Ge2Si3C2 (R3m) by PET-OMat-S (machine-learned potential) (remark: without LO-TO splitting) => highest phonon wavenumber at q = 0 (without LO–TO splitting) 748 1/cm
CdZn2HgTe4 (I-4) by GGA-PBEsol => formation energy -0.33 eV per atom
FeRh7 (I4/mmm) by DFT-LDA => density of states within about 0.2 eV of the Fermi energy 1.326 states/eV per atom, DOS spin polarization near E_F 13.42 %, largest atomic spin magnetic moment 2.672 μ_B
tin monosulfide (P-6m2) by GGA-PBEsol => elastic stiffness coefficient c13 49.36 GPa, elastic stiffness coefficient c33 158.3 GPa, elastic stiffness coefficient c44 21.35 GPa, ν (Hill average) 0.367, longitudinal sound speed in the polycrystalline material 3.684 km s⁻¹, S-wave velocity of the polycrystalline material 1.689 km s⁻¹ [experimental value: SnS (Pnma): Poisson's ratio = 0.37 (ultrasonic pulse echo), longitudinal speed of sound = 3715 m/s (ultrasonic pulse echo), transverse speed of sound = 1701 m/s, or 1.701 km/s (ultrasonic pulse echo)]
Ba2ScSe4 (I4/mmm) by GGA-PBEsol => mean atomic volume 29.9 Å³ per atom
manganese telluride (P63/mmc), under biaxial strain of -2% in the (0001) plane by GGA-PBEsol => average band velocity magnitude at E_F 3.019 10⁵ m/s, largest atomic spin magnetic moment 3.675 μ_B, strain energy 4.259 meV per atom, avg. in-plane stress (+ = tension) -1.540 GPa [experimental value: unstrained MnTe (NiAs type, P63/mmc): ordered moment = 5 μB (for Mn)]
TiGe2SiO8 (Cmmm) by rigid-ion Morse (force field) (remark: without LO-TO splitting) => highest phonon wavenumber at q = 0 (without LO–TO splitting) 968 1/cm
HfSiO4 (I41/amd), +0.5% biaxial strain in the (001) plane by HSE06 hybrid DFT => mean atomic volume 10.7 Å³ per atom [experimental value: unstrained HfSiO4 (I41/amd): volume = 10.73 Å³/atom (diffraction)]
BaSrAu3 (Amm2) by r2SCAN meta-GGA => computed electronic band gap 0.00 eV
Mg2Au2Ga (Immm), under biaxial strain of +2% in the (010) plane by GGA-PBEsol => density of states within about 0.2 eV of the Fermi energy 0.306 states/eV per atom, strain energy 5.000 meV per atom, avg. in-plane stress (+ = tension) 2.286 GPa
cadmium hafnate (R32), ordered R3 structure with 12% unlike-atom pairs by HSE06 hybrid DFT => formation energy -2.50 eV per atom
Fr4AuBr3 (Cmmm) by GGA-PBEsol => lowest zone-center optical phonon frequency (negative if imaginary) 17.67 1/cm, E_onset (α = 10 μm⁻¹) 3.413 eV, reflectance at 589 nm 10.93 %, n(589 nm) 1.988, optical constant k at λ = 589 nm 0.000, n(193 nm) 1.831
Ta4CoCu3Al4 (Amm2) by MACE-MPA-0 (machine-learned potential) => mean atomic volume 14.4 Å³ per atom
CeNi (Cmcm) by HSEsol+SOC => computed electronic band gap 0.00 eV [experimental value: band gap = 0 eV (a metal, no gap)]
CrNbCN (P4/mmm), under biaxial strain of +1.6% in the (001) plane by GGA-PBEsol => cell parameter a 3.125 Å, lattice constant c 4.168 Å, ρ_calc 6.975 g/cm3, mean nearest-neighbour distance 2.084 Å, d_min(C–first shell) 2.084 Å, largest C–ligand distance in the first coordination shell 2.209 Å
vanadium digermanide (P6222) by vdW-DF2 => density of states within about 0.2 eV of the Fermi energy 0.629 states/eV per atom
Hf2TaSe4Te2 (C2/m) by HSE06+D3(BJ) => computed electronic band gap 0.00 eV
TiGeO4 (I-4m2) by r2SCAN meta-GGA => formation energy -2.56 eV per atom
BeCd6Te7 (R3) by DFT-LDA => harmonic average of the effective mass of holes over crystal directions 0.152 m_e
C12H24MnN6O2S4 (P21/c) by LDA+U => largest atomic spin magnetic moment 4.475 μ_B
TlInSe (C2/m) by DFT-LDA => density of states within about 0.2 eV of the Fermi energy 0.191 states/eV per atom
MnAuNiAl (Pmmm) by PET-OMat-S (machine-learned potential) (remark: not the ground state) => mean atomic volume 14.0 Å³ per atom
LuSiO (R-3m), +1.12% shear strain between [11-20] and [1-100] by GGA-PBEsol => computed smallest direct gap 1.036 eV
C6Cl2N2S4 (P21/c), under biaxial strain of +1.2% in the (001) plane by rVV10 => strain energy 0.352 meV per atom, avg. in-plane stress (+ = tension) 0.299 GPa